1. PbCu$_2$O$_2$ (C2/c): AM05 atomic volume 14.8 A^3/atom [lab value: volume 15.08 Å³/atom (diffraction)]
2. scheelite SrWO$_4$: PBE ε$_s$ 9.6 [lab value: static permittivity 8.1 (scheelite, ceramic, at microwave frequency)]
3. Bi2Mo3O12 (P21/c): r²SCAN+D3 (remark: D3 may have made this false) ε$_∞$ 5.17
4. Cr$_{23}$C$_6$ (Fm-3m): BEEF-vdW Cr spin moment 0.00 Bohr magnetons
5. YAuGe (P6$_3$mc): PBEsol atomic volume 20.3 A^3/atom [lab value: volume 20.52 Å³/atom (diffraction)]
6. rock-salt LaS (Fm-3m): AM05 B$_0$ 88 GPa [lab value: bulk modulus 89 GPa (powder, synchrotron X-ray diffraction in a diamond anvil cell)]
7. brucite Mg(OH)$_2$: r2SCAN (remark: of the electrons alone, at long wavelengths) RI 1.58, birefringence Δn 0.00400 [lab value: refractive index 1.58 (brucite, at 589 nm), size of the birefringence 0.02 (brucite, single crystal, at 589 nm)]
8. Ba$_2$HgS$_5$ (Pnma): optB86b-vdW calculated smallest direct gap 1.60 eV
9. cubic NbC: SCAN (remark: the same as its TO mode, since it is a metal in this method) LO(Γ) frequency 520 cm^-1
10. eskolaite (Cr$_2$O$_3$): r²SCAN+rVV10 (remark: with HSE06's ε∞) maximum phonon frequency at Γ with the non-analytical term correction 755 cm^-1
11. BaAg$_2$SnS$_4$ (I222): HSEsol calculated smallest direct gap 1.84 eV
12. hexagonal HoMnO$_3$ (P6$_3$cm): r²SCANh (remark: 4f moments left out) Mn spin moment 3.22 Bohr magnetons [lab value: ordered moment 3.5 μB (hexagonal, for Mn, 4.2 K)]
13. CdSb (Pbca): PBE elastic stiffness c33 63.2 GPa, elastic stiffness c44 13.0 GPa, elastic stiffness c66 18.7 GPa
14. zircon-type CeVO$_4$: r²SCAN+U (remark: in its own antiferromagnetic order) magnetic moment 0.00 Bohr magnetons per atom
15. ScAu$_2$ (I4/mmm): r²SCANh enthalpy of formation -0.88 eV atom⁻¹ [lab value: formation enthalpy -250.2 kJ/mol (high-temperature direct synthesis calorimetry)]
16. Li$_3$NiCoMnO$_6$ (C2): B3LYP (remark: without LO-TO splitting) ω$_{max}$(Γ) 617 cm^-1